| compound | symmetry | case | functional | volume [Å³/atom] | experiment |
|---|---|---|---|---|---|
| LiAg5F6 | P-3m1, no. 164 | ε_biax = -1% in the (0001) plane | PBE | 13.7 | - |
| SnIn3Cu2 | Amm2, no. 38 | pressurized to 4.5 GPa | PBEsol | 19.1 | - |
| PbBaF4 | R-3m, no. 166 | - | SevenNet-l3i5 (machine-learned potential) | 19.3 | - |
| Ni4N | Pm-3m, no. 221 | ε_biax = +1% in the (110) plane | PBE | 10.5 | - |
| CuO | P42/mmc, no. 131 | uniaxial [110] strain of +1% | PET-MAD-S 1.6 (machine-learned potential) | 10.7 | unstrained CuO (C2/c): volume 10.13 Å³/atom (diffraction) |
| Al2CuNi | P4/mmm, no. 123 | ε_biax = -0.5% in the (100) plane | MACE-MPA-0 (machine-learned potential) | 12.5 | - |
| Al3InAs4 | P-4m2, no. 115 | - | PBE | 24.9 | - |
| Pt2Si | P63/mmc, no. 194 | pressurized to 20 GPa | r²SCAN | 13.6 | Pt2Si (I4/mmm) at ambient pressure: volume 15.49 Å³/atom (diffraction) |
| InSc2YN4 | I-4m2, no. 119 | - | PBEsol | 12.4 | - |
| SiGe | R-3m, no. 166 | - | revPBE | 22.5 | - |
| MoSiC2 | P63mc, no. 186 | ε_biax = +1% in the (10-10) plane | PBEsol | 11.6 | - |
| Ti2SiGe | C2/m, no. 12 | - | PBEsol | 14.9 | - |
| Cu4C2N3F3 | P-62m, no. 189 | - | LDA | 12.2 | - |
| ZrCe3O8 | C2/m, no. 12 | - | PBEsol | 12.5 | - |
| GeSiO4 | I-4m2 | - | rigid-ion Morse (force field) | 9.6 | - |
| Al2In2S5O | C2, no. 5 | - | PBEsol | 17.7 | - |
| Al4HfC4 | P-3m1 | - | SevenNet-0 (machine-learned potential) | 11.8 | - |
| Cd2SSe | P3m1, no. 156 | ε_biax = +0.75% in the (11-20) plane | PBEsol | 26.4 | - |
| TaMoCuAl5 | P4/mmm | - | PBEsol | 14.9 | - |
| Ni2Pd3CoSi3 | I-4m2, no. 119 | - | r²SCAN | 14.2 | - |
| WNbS4 | Cm, no. 8 | ε_biax = -1.2% in the (100) plane | PBE+D3(BJ) | 17.4 | - |
| ReNbS4 | P-6m2, no. 187 | - | PBE+D3(BJ) | 17.7 | - |
| GaSc2N3 | P3m1 | - | PBEsol | 13.3 | - |
| tetragonal LaOF | - | - | PBE | 16.3 | volume 16.32 Å³/atom (diffraction) |
| γ-Nb4N3 | I4/mmm, no. 139 | ε_biax = -3.6% in the (001) plane | PBEsol | 11.0 | - |
| In2NP | Pmn21, no. 31 | - | LDA | 19.2 | - |
| Pb2TeS | P4/mmm, no. 123 | - | PBE | 32.0 | - |
| rock-salt LaN | Fm-3m, no. 225 | uniaxial [001] strain of -2.4% | r2SCAN+rVV10 | 18.3 | unstrained LaN (Fm-3m): volume 18.50 Å³/atom (diffraction) |
| TlHg3Co2 | Fd-3m, no. 227 | - | PBE | 19.6 | - |
| PbCdW6Se6 | P-6, no. 174 | - | PBE | 22.8 | - |
| B2 AlNi | Pm-3m, no. 221 | - | r²SCAN | 11.7 | volume 11.96 Å³/atom (diffraction) |
| AgCaP | P-62m, no. 189 | uniaxial [0001] strain of +1% | PET-OMat-S (machine-learned potential) | 20.3 | unstrained AgCaP (P-62m): volume 19.93 Å³/atom (diffraction) |